Calculated properties

Formula & Space group & System & Functional & Computed smallest direct gap [eV] & experiment \\
\hline
BN & F-43m & - & HSE06@PBE & 10.62 & BN (hexagonal (layered), P63/mmc): smallest direct gap = 6.42 eV (film, 300 K, photocurrent excitation spectroscopy) \\
Be2CdZnTe3Se & Cm & (010) surface, 10.3 Å film & HSE06@PBE & 2.883 & - \\
CdHgSTe & R3m & (11-20) face, 8.7 Å film & HSE06 hybrid DFT & 1.699 & - \\
hexagonal zinc selenide & - & (10-10) face, 14.0 Å film & HSE06@PBE & 2.474 & bulk ZnSe (wurtzite, P63mc): band gap = 2.83 eV (300 K, direct) \\